- monoclinic SnTaPt₂Se₈ in No. 10: HSE06 hybrid DFT near-Fermi-level density of states (DOS, window half-width ≈ 0.4 eV) 0.199 states/eV per atom
- trigonal PoPBr in No. 156: HSE06+D3(BJ) computed minimum direct energy gap 0.365 eV
- rhombohedral KNaLiAu₃P₂ in No. 160: r2SCAN meta-GGA unit-cell parameter a 5.824 Å, c lattice constant 18.24 Å, density 6.710 g/cm3, mean distance to the closest neighbouring atom 2.616 Å
- monoclinic InPS in No. 12: evGW0@r2SCAN computed minimum direct energy gap 2.198 eV
- trigonal CSe₂ in No. 164: r2SCAN+rVV10 near-Fermi-level density of states (DOS, window half-width ≈ 0.2 eV) 0.562 states/eV per atom, average vF 6.303 10⁵ m/s, energy per atom referenced to the R3̄c structure 753.4 meV atom⁻¹
- cubic CrMn₂Co in No. 225, biaxially strained by +2.4% in the (110) plane: r2SCAN meta-GGA average in-plane normal stress (+ tensile, − compressive) 2.334 GPa
- tetragonal FeSn₄ in No. 124: r2SCAN meta-GGA (remark: doubtful) cell volume per atom 22.7 Å^3/atom
- MnRhCoAl in F-43m: r2SCAN meta-GGA cell volume per atom 12.6 Å^3/atom
- MnAlGe in I4mm: r2SCAN meta-GGA cell volume per atom 12.8 Å^3/atom; vs measured: MnAlGe (P4/nmm): volume 15.15 Å³/atom (diffraction)
- Fe5Co6Ga in Cmmm, +2.25% shear strain between [001] and [010]: PBEsol+DMFT largest long-lived d-shell local moment in the paramagnetic state 2.438 μB, maximum short-time (τ = 0) d-shell moment 2.689 μB
- tetragonal In₅N₃As₂ in No. 139: PET-OMAD-S (machine-learned potential) shear modulus (VRH average) 26.70 GPa, polycrystalline Young's modulus (Hill) 72.38 GPa, second-order elastic constant C11 137.6 GPa, second-order elastic constant C12 68.69 GPa, second-order elastic constant C13 65.84 GPa, second-order elastic constant C33 92.53 GPa
- monoclinic C₄H₆N₆O₃ in No. 15: r2SCANh computed energy band gap 3.18 eV
- tetragonal EuNi₄Sb₂ in No. 140: DFT (PBEsol) net magnetization 0.99 Bohr magnetons per atom
- In2ScPd3 in P4/mmm: BEEF-vdW second-order elastic constant C33 137.7 GPa, second-order elastic constant C44 43.30 GPa, Hill-averaged Poisson ratio 0.335, polycrystalline longitudinal sound velocity 4.096 km/s, transverse elastic wave velocity in the polycrystal 2.040 km/s, Debye temperature from elastic wave velocities 257.6 K
- cubic Zr₁₅Ru in No. 221: PET-OMat-S (machine-learned potential) lowest Γ-point phonon frequency excluding acoustic modes (imaginary reported as negative) -56.59 cm⁻¹
- hexagonal PtTe₂ in No. 194: rev-vdW-DF2 E_f -0.11 eV/atom; vs measured: PtTe2 (P-3m1): formation enthalpy -81 kJ/mol (powder, 298.15 K, calorimetry)
- orthorhombic Pb₃ZnSe₃Te in No. 25: HSE06 hybrid DFT computed energy band gap 0.77 eV
- C3H6NSb in C2/c, at 3 GPa: r2SCAN+D3(BJ) longest H–neighbour distance in the first coordination sphere 1.085 Å, volumetric change -15.52 %
- tetragonal EuMnAlIn₂ in No. 123: DFT (PBEsol) Debye temperature from elastic wave velocities 241.3 K
- monoclinic SrCaLa₂Ag₂S₆ in No. 6: r2SCAN meta-GGA E_f -1.87 eV/atom
- YSeCl in Pmmn, on the lattice of YSCl: rev-vdW-DF2 computed minimum direct energy gap 2.007 eV
- rhombohedral MgCd₄S₄Te in No. 160, ε = +2.4% along [0001], all other strain components zero: HSE06 hybrid DFT mean distance to the closest neighbouring atom 2.574 Å, minimum first-shell distance around Cd 2.559 Å, longest Cd–neighbour distance in the first coordination sphere 2.869 Å
- La4RhAg2In in R-3m, +1% biaxial strain in the (0001) plane: PET-OMAD-S (machine-learned potential) energy relative to the unstrained structure 1.662 meV atom⁻¹, average in-plane normal stress (+ tensile, − compressive) 1.004 GPa
- monoclinic VTi₅C₆ in No. 12, biaxially strained by +1.5% in the (100) plane: PBEsol+DMFT computed energy band gap 0.00 eV
- Hf4CuAu3Ge8 in I-42m: DFT (PBEsol) E_f -0.43 eV/atom
- orthorhombic HfZr₂VS₈ in No. 21: MS1 net magnetization 0.08 Bohr magnetons per atom
- BaCaNH in P63mc: r2SCAN meta-GGA density 4.129 g/cm3, mean distance to the closest neighbouring atom 2.422 Å, unit-cell parameter a 4.302 Å, c lattice constant 9.657 Å, average N-site bond length (3 nearest neighbors) 2.488 Å
- cubic VAl₄ in No. 229: r2SCAN meta-GGA cell volume per atom 19.9 Å^3/atom
- cubic Cu₇Tl in No. 225: HSE06 hybrid DFT E_f 0.11 eV/atom
- rhombohedral ZnAs₂Te in No. 160: PBEsol+D3 E_f -0.06 eV/atom
- CaZn2O3 in Immm, on the lattice of SrZn2O3: HSE06 hybrid DFT bulk modulus B0 103 GPa
- orthorhombic Mg₂Pb₃Se₃S₂ in No. 44: r2SCAN meta-GGA directionally averaged hole effective mass (harmonic mean) 0.303 m0